First-principles data

Calculations on CuAu-type InGaP2 ((001) in-plane biaxial strain of +2%) with PBE yield an electron band mass of 0.08 mₑ. Experiment gives InGaP2 (alloy, F-43m) an electron mass of 0.092 m_e (film, optically detected cyclotron resonance).